Simulation summary

Formula, Space group, Case, Theory, Remark, Result, expt.
AgAlSe₂, P4̄m2, "gallium replacing aluminum, site fraction 1/8", LDA, -, calculated largest spacing between adjacent energy levels near the Fermi level 0.476 eV; calculated gap between the highest occupied and lowest unoccupied levels 0.476 eV, "undoped AgAlSe2 (I-42d): band gap = 2.7 eV (powder, diffuse reflectance)"
LaTiNbO₆, C2, "sulfur replacing oxygen (site 2 of 6), site fraction 1/24", HSEsol, "doubtful: the cells may differ in a second way, such as a distortion that only some of them made, so their differences needn't come from the stated change", calculated largest spacing between adjacent energy levels near the Fermi level 3.612 eV; calculated gap between the highest occupied and lowest unoccupied levels 3.612 eV, -
chalcopyrite CuGaS2, I-42d, "Re substituting for Ga, 1 in 8", TPSS, doubtful, calculated largest spacing between adjacent energy levels near the Fermi level 0.386 eV, "undoped CuGaS2 (chalcopyrite, I-42d): band gap = 2.5 eV"
Ruddlesden-Popper Ba2SnO4, I4/mmm, "Cd substituting for Sn, 1 in 5", HSE06, -, calculated largest spacing between adjacent energy levels near the Fermi level 2.991 eV; calculated gap between the highest occupied and lowest unoccupied levels 0.442 eV; net μ_spin per cell 2 μB; highest spin magnetic moment among all atomic sites 0.337 μB, -
ordered Cd₀.₈₇₅Zn₀.₁₂₅S, Amm2, "phosphorus replacing sulfur (site 1 of 6), site fraction 1/16", HSE06, "doubtful: the k-mesh, or the interpolation on it, may be too coarse", calculated largest spacing between adjacent energy levels near the Fermi level 1.374 eV; net μ_spin per cell 1 μB; highest spin magnetic moment among all atomic sites 0.411 μB, -
Tl₃ClBr₂, C2/m, "iodine replacing chlorine, site fraction 1/5", HSE06, -, calculated largest spacing between adjacent energy levels near the Fermi level 3.017 eV; calculated gap between the highest occupied and lowest unoccupied levels 3.017 eV, -
wurtzite InN, P63mc, -, B1WC, -, calculated largest spacing between adjacent energy levels near the Fermi level 0.647 eV; calculated gap between the highest occupied and lowest unoccupied levels 0.647 eV, "band gap = 0.7 eV (300 K, direct)"
SnI₂O₆F₂, -, free-standing 2D crystal, HISS, -, calculated largest spacing between adjacent energy levels near the Fermi level 6.038 eV; calculated gap between the highest occupied and lowest unoccupied levels 6.038 eV, -
rhombohedral LaGaO3, R-3c, -, DD-r2SCANH, -, calculated largest spacing between adjacent energy levels near the Fermi level 6.209 eV; calculated gap between the highest occupied and lowest unoccupied levels 6.209 eV, "LaGaO3 (orthorhombic perovskite, Pnma): band gap = 4.4 eV"
CdHg2S2Se, C2, "neutral Cd interstitial, 24-atom cell", DD-r2SCANH, -, calculated largest spacing between adjacent energy levels near the Fermi level 0.691 eV; calculated gap between the highest occupied and lowest unoccupied levels 0.691 eV, -
SbAsS₃, Pnma, -, DD-r2SCANH, -, calculated largest spacing between adjacent energy levels near the Fermi level 1.904 eV; calculated gap between the highest occupied and lowest unoccupied levels 1.904 eV, "SbAsS3 (amorphous): optical gap = 1.87 eV (film, 298 K, indirect allowed Tauc fit, after 532 nm laser illumination, optical transmission)"
beta-ZnMoO₄, -, -, DD-RSH-CAM+SOC, -, calculated largest spacing between adjacent energy levels near the Fermi level 4.497 eV; calculated gap between the highest occupied and lowest unoccupied levels 4.497 eV, band gap = 3.22 eV (wolframite)
In5AlAs4Sb2, P1, -, HISS+SOC, -, calculated largest spacing between adjacent energy levels near the Fermi level 0.520 eV; calculated gap between the highest occupied and lowest unoccupied levels 0.520 eV, -
La₃LuO₆, Pm, -, optB86b-vdW, -, calculated largest spacing between adjacent energy levels near the Fermi level 3.752 eV; calculated gap between the highest occupied and lowest unoccupied levels 3.752 eV, -
CsRbTeSe, P3m1, "antimony replacing tellurium, site fraction 1/9", r2SCAN, -, calculated largest spacing between adjacent energy levels near the Fermi level 0.556 eV; calculated gap between the highest occupied and lowest unoccupied levels 0.000 eV, -
KCdSbCl₆, P312, -, SOGGA11, -, calculated largest spacing between adjacent energy levels near the Fermi level 3.520 eV; calculated gap between the highest occupied and lowest unoccupied levels 3.520 eV, -
Ga2S2Te, I41md, "Al substituting for Ga, 1 in 12", DSH, -, calculated largest spacing between adjacent energy levels near the Fermi level 3.547 eV; calculated gap between the highest occupied and lowest unoccupied levels 3.547 eV, -
BaLa₂PdO₅, P4/mbm, "phosphorus replacing oxygen (6-fold site), site fraction 1/20", r2SCAN+D3(BJ)-ATM, -, calculated largest spacing between adjacent energy levels near the Fermi level 1.355 eV; calculated gap between the highest occupied and lowest unoccupied levels 0.360 eV, -
ordered Sn₀.₅Ge₀.₅Se, P2₁/c, "neutral germanium on the selenium site (next to 2 Ge and 1 Sn), 32-atom host supercell", r2SCAN, -, calculated largest spacing between adjacent energy levels near the Fermi level 0.474 eV; calculated gap between the highest occupied and lowest unoccupied levels 0.116 eV, -
MgCd₂Sn₃O₆, P1, -, TPSSh, -, calculated largest spacing between adjacent energy levels near the Fermi level 2.329 eV; calculated gap between the highest occupied and lowest unoccupied levels 2.329 eV, -
ramsdellite TiO2, Pnma, "P substituting for O (site 1 of 2), 1 in 16", r2SCAN, -, calculated largest spacing between adjacent energy levels near the Fermi level 0.381 eV; calculated gap between the highest occupied and lowest unoccupied levels 0.237 eV, undoped TiO2 (phase not stated): band gap = 3.05 eV (at T above 800 K)
CsK₄CuO₂Se, P4/mmm, "zinc replacing copper, site fraction 1/4", PBEsol, "doubtful: the moment doesn't fit the electron count, so bands are partly filled on this k-mesh", calculated largest spacing between adjacent energy levels near the Fermi level 0.685 eV; calculated gap between the highest occupied and lowest unoccupied levels 0.000 eV, -
TlMnAsI6, P312, -, HSE06, -, calculated largest spacing between adjacent energy levels near the Fermi level 2.521 eV; calculated gap between the highest occupied and lowest unoccupied levels 2.521 eV; highest spin magnetic moment among all atomic sites 4.692 μB, -
ScVO₄, Cmcm, "tin replacing vanadium, site fraction 1/6", PBEsol, -, calculated largest spacing between adjacent energy levels near the Fermi level 2.854 eV; calculated gap between the highest occupied and lowest unoccupied levels 0.000 eV, "undoped ScVO4 (I41/amd): optical gap = 3.49 eV (77 K, lowest band of the luminescence excitation spectrum)"
BiSeO, I4/mmm, "As substituting for Se, 1 in 10", HSE12s, -, calculated largest spacing between adjacent energy levels near the Fermi level 0.490 eV; calculated gap between the highest occupied and lowest unoccupied levels 0.000 eV; net μ_spin per cell 1 μB; highest spin magnetic moment among all atomic sites 0.216 μB, -
Cu₂Al₂SSe₃, C2, "cobalt replacing copper, 25% Co-doped", MS-PBEl, -, calculated largest spacing between adjacent energy levels near the Fermi level 0.851 eV; calculated gap between the highest occupied and lowest unoccupied levels 0.851 eV, -
HfS₃, P2₁/m, "yttrium replacing hafnium, site fraction 1/8", SCAN, -, calculated largest spacing between adjacent energy levels near the Fermi level 1.286 eV; calculated gap between the highest occupied and lowest unoccupied levels 0.000 eV, "undoped HfS3 (ZrSe3 type, P21/m): optical gap = 2.8 eV (optical absorption)"
CdZn₂Te₃, P3m1, "neutral tellurium-site vacancy (site 2 of 6), 36-atom host supercell", DD-r2SCANH, -, calculated largest spacing between adjacent energy levels near the Fermi level 1.981 eV; calculated gap between the highest occupied and lowest unoccupied levels 1.981 eV, -
SnSb₂Te₄, R3̄m, "iridium replacing tin, site fraction 1/4", HSE06, -, calculated largest spacing between adjacent energy levels near the Fermi level 0.387 eV; calculated gap between the highest occupied and lowest unoccupied levels 0.000 eV, -
chalcopyrite AgInTe₂, -, "bismuth replacing tellurium, site fraction 1/16", HISS, doubtful, calculated largest spacing between adjacent energy levels near the Fermi level 0.583 eV; calculated gap between the highest occupied and lowest unoccupied levels 0.583 eV, undoped AgInTe2 (I-42d): band gap = 1.04 eV
Cd3S2Te, Cm, -, HSE06, -, calculated largest spacing between adjacent energy levels near the Fermi level 1.478 eV; calculated gap between the highest occupied and lowest unoccupied levels 1.478 eV, -
ordered CdS₀.₇₅Se₀.₂₅, R3m, "gallium replacing cadmium (site 1 of 8), site fraction 1/24", HSE06, "doubtful: the cell, or its vacuum, may be too small for this result", calculated largest spacing between adjacent energy levels near the Fermi level 0.878 eV, -